Task: estimate the r²SCAN result for In2Ti8N9 (R-3m).
Answer: heat of formation -1.64 eV atom⁻¹

Task: estimate the HSE result for lithium metazirconate (Cmmm).
Answer: calculated band-gap energy 5.12 eV
In experiments on Li2ZrO3 (C2/c), the smallest direct gap is 5.5 eV (powder, UV-vis diffuse reflectance).

Q: What does r²SCAN give for Al₂Zr₃ (P4₂/mnm) (remark: the magnetic order is undecided)?
A: The net magnetic moment μ is 0.05 μB per atom.

Task: estimate the r²SCAN+rVV10 result for lead(II) telluride (P6₃/mmc).
Answer: net magnetic moment μ 0.00 μB per atom